First-principles data

crystal; space group; case; theory; volume [Å³ per atom]; observed
Hg3CdSeTe3; Pmm2, orthorhombic; -; optB88-vdW; 35.5; -
Zn2GeO4; Cmmm, orthorhombic; -; optB88-vdW; 10.9; Zn2GeO4 (R-3): volume 13.41 Å³/atom (diffraction)
GaAl4Sb5; I-4; -; PET-MAD-S 1.6 (machine-learned potential); 29.4; -
B2 RhIn; -; (001)-plane biaxial strain: -3%; r2SCAN meta-GGA; 16.4; unstrained RhIn (Pm-3m): volume 16.32 Å³/atom (diffraction)